DFT results

## Y-Bi compound YBi (Pm-3m)
HSE06 results
remark: doubtful: it includes the strain energy of another functional's geometry
enthalpy of formation: -0.77 eV/atom
measured: YBi (NaCl type, Fm-3m): formation enthalpy = -44 kcal/mol

## molybdenum gallium carbide Mo3GaC2 (P6_3/mmc), at the lattice parameters of Cr3GaC2
GAM results
average DOS within approximately ±0.4 eV of the Fermi level: 0.581 states/eV per atom

## BeMnTe2 (I-42d), on the lattice of BeZnTe2
WC results
net spin moment: 1.25 μB per atom

## CH3Cl (P2_1/c), P = 4 GPa
MACE-MPA-0+D3(BJ) (machine-learned potential) results
V/N: 10.4 Å^3/atom

## Hf4Pt4InGaSb2 (I-4)
PBEsol results
average electron effective mass: 0.77 mₑ

## Ca-Ir-In compound Ca2Ir2In (Immm)
PET-OMAD-S (machine-learned potential) results
enthalpy of formation: -0.43 eV/atom

## Ti-Rh-Al compound TiRh2Al5 (Cm)
r2SCAN results
lattice parameter a: 18.34 Å
lattice parameter b: 2.951 Å
unit-cell parameter c: 4.386 Å
mass density: 5.444 g/cm3
mean nearest-neighbour distance: 2.551 Å
β angle of the conventional unit cell: 92.72 °

## tantalum nickel germanide TaNi3Ge2 (P6_3/mmc)
r2SCAN results
enthalpy of formation: -0.30 eV/atom

## PuGe (Pnma), +1.5% biaxial strain in the (100) plane
PBEsol results
average DOS within approximately ±0.2 eV of the Fermi level: 3.046 states/eV per atom
DOS spin polarization near EF: 87.90 %
largest single-site spin moment (m_max): 5.028 Bohr magnetons
E(ε) − E(0): 2.949 meV per atom
mean in-plane stress σ∥ (positive = tensile): 1.228 GPa

## ZnCu2Sr2O2S2 (I4/mmm)
PBEsol results
calculated VBM–CBM gap: 0.74 eV
measured: band gap = 2.7 eV

## SmAgAuGa2 (P4/nmm)
HSE06 results
V/N: 21.8 Å^3/atom

## sodium copper selenide NaCu3Se2 (R-3m), at the lattice parameters of NaCu3Te2
HSE06 results
calculated Eg (direct): 0.627 eV

## titanium vanadium chromium nitride TiVCr2N4 (Pmmm), P = 4 GPa
LAK results
average DOS within approximately ±0.2 eV of the Fermi level: 0.459 states/eV per atom
DOS spin polarization near EF: 5.04 %
largest single-site spin moment (m_max): 2.694 Bohr magnetons

## SrCu2SbF8 (P-1)
SevenNet-l3i5 (machine-learned potential) results
enthalpy of formation: -2.31 eV/atom

## Pt-Cu compound Pt5Cu (P-6m2)
r2SCAN results
V/N: 14.8 Å^3/atom

## Hf3Pt2FeAl3 (P-62m)
optB88-vdW results
enthalpy of formation: -0.85 eV/atom